Simulation summary

compound & space group & system & theory & remark & result & observed \\
\hline
monoclinic CoNiGeSi & #4 & -1% equibiaxial strain in (001) & PBE & - & near-Fermi-level density of states (DOS, window half-width ≈ 0.2 eV) 0.450 states/eV per atom; elastic strain energy 1.700 meV per atom; average in-plane stress (σ$_{xx}$ + σ$_{yy}$)/2 (tensile > 0) -2.365 GPa & - \\
B2 AuCd & Pm-3m & - & r²SCAN & - & near-Fermi-level density of states (DOS, window half-width ≈ 0.2 eV) 0.235 states/eV per atom; average v$_{F}$ 15.82 10⁵ m/s & - \\
monoclinic BiSbTe$_{3}$ & #8 & - & PBE+rVV10L & doubtful & near-Fermi-level density of states (DOS, window half-width ≈ 0.2 eV) 0.048 states/eV per atom & - \\
hexagonal MoVS$_{4}$ & #187 & +2% uniaxial strain parallel to [1$\bar{1}$00] & PBE+D3(BJ) & - & near-Fermi-level density of states (DOS, window half-width ≈ 0.2 eV) 0.304 states/eV per atom; degree of spin polarisation around E$_{F}$ -41.68 %; maximum atom-resolved spin moment 0.716 μB; elastic strain energy 3.879 meV per atom; axial stress under uniaxial loading (tensile positive) 3.753 GPa & - \\
1T-TaSe2 & P-3m1 & at 2 GPa & r2SCAN+rVV10 & - & near-Fermi-level density of states (DOS, window half-width ≈ 0.2 eV) 0.436 states/eV per atom; average v$_{F}$ 6.208 10⁵ m/s & - \\
hexagonal ZrMoS$_{4}$ & #187 & +0.8% uniaxial strain parallel to [0001] & PW91 & doubtful & near-Fermi-level density of states (DOS, window half-width ≈ 0.2 eV) 0.159 states/eV per atom & - \\
tetragonal MoVN$_{2}$ & #123 & - & PBEsol+SOC & doubtful & near-Fermi-level density of states (DOS, window half-width ≈ 0.2 eV) 0.751 states/eV per atom & - \\
CuIr3Ni2 & P3m1 & - & PBE & - & near-Fermi-level density of states (DOS, window half-width ≈ 0.2 eV) 1.289 states/eV per atom; degree of spin polarisation around E$_{F}$ -14.09 %; maximum atom-resolved spin moment 0.715 μB & - \\
tetragonal LaCuMo$_{2}$O$_{6}$ & #123 & - & r2SCAN+D3(BJ) & - & near-Fermi-level density of states (DOS, window half-width ≈ 0.2 eV) 0.390 states/eV per atom & - \\
half-Heusler PdMnSb & - & - & PBE & - & near-Fermi-level density of states (DOS, window half-width ≈ 0.2 eV) 0.282 states/eV per atom; average v$_{F}$ 8.007 10⁵ m/s; degree of spin polarisation around E$_{F}$ 52.10 %; maximum atom-resolved spin moment 4.116 μB & ordered moment = 3.95 μB (for Mn, XMCD sum rules) \\
orthorhombic HfWC$_{2}$ & #25 & - & PBE & - & near-Fermi-level density of states (DOS, window half-width ≈ 0.2 eV) 0.747 states/eV per atom; average v$_{F}$ 2.982 10⁵ m/s & - \\
tetragonal ordered CoGa$_{0.5}$Al$_{0.5}$ & #123 & - & PBE+SOC & - & near-Fermi-level density of states (DOS, window half-width ≈ 0.2 eV) 0.535 states/eV per atom; average v$_{F}$ 2.502 10⁵ m/s & - \\
monoclinic ZrPtAs$_{2}$Cl$_{2}$ & #10 & - & PBE & - & near-Fermi-level density of states (DOS, window half-width ≈ 0.2 eV) 0.364 states/eV per atom & - \\
Fe$_{2}$SbPSe$_{6}$ & - & 2D sheet & LDA & - & near-Fermi-level density of states (DOS, window half-width ≈ 0.2 eV) 0.906 states/eV per atom; degree of spin polarisation around E$_{F}$ -63.69 %; maximum atom-resolved spin moment 0.688 μB & - \\
rhombohedral La$_{2}$FeAlO$_{6}$ & #148 & biaxially strained by +1.6% in the (0001) plane, cell otherwise fixed & PBEsol & doubtful: the run may have ended in a false, metastable or unconverged electronic or spin state & near-Fermi-level density of states (DOS, window half-width ≈ 0.2 eV) 0.532 states/eV per atom; degree of spin polarisation around E$_{F}$ -99.99 %; maximum atom-resolved spin moment 0.889 μB; elastic strain energy 7.276 meV per atom & - \\
orthorhombic YNbCoAu & #38 & at a pressure of 12 GPa & r²SCAN & - & near-Fermi-level density of states (DOS, window half-width ≈ 0.2 eV) 0.461 states/eV per atom; average v$_{F}$ 3.789 10⁵ m/s & - \\